Crystal, Space group, Case, Functional, Remark, Result, expt.
Sn₂SiGe₃, #8, -, PET-MAD-S 1.6 (machine-learned potential), -, K_0 56 GPa, -
WO3, P-421m, +0.75% biaxial strain in the (001) plane, GGA-PBEsol, without LO-TO splitting, highest optical phonon frequency at Γ 1030 cm-1, -
Cs3Ag2AuCl6, C2/m, -, r2SCAN meta-GGA, doubtful, harmonic mean of the directional hole effective masses 3.593 m_0, -
SrIr2O6, P-31m, +1.8% shear strain between [11-20] and [1-100], GGA-PBEsol, without LO-TO splitting, highest optical phonon frequency at Γ 635 cm-1, -
hexagonal cesium vanadium trichloride, #194, -, mBEEF, not the ground state, largest single-site spin moment (m_max) 2.685 μ_B, "ordered moment = 1.97 μB (for V, extrapolated to 0 K, by neutron scattering)"
Nb10SnPb, C2/m, -, r2SCAN meta-GGA, -, lowest optical-branch frequency at the BZ center (negative for an imaginary mode) 65.41 cm-1, -
NbMo₄Si, #38, under uniaxial strain of +2% in the [001] direction, HISS, -, electronic density of states near the Fermi level (within about 0.2 eV) 0.573 states/eV per atom; total energy per atom referenced to zero strain 5.671 meV/atom; tension-positive uniaxial stress 6.051 GPa, -
CsRbThBaS₄, #10, -, GGA-PBEsol, doubtful, harmonic mean of the directional hole effective masses 0.828 m_0, -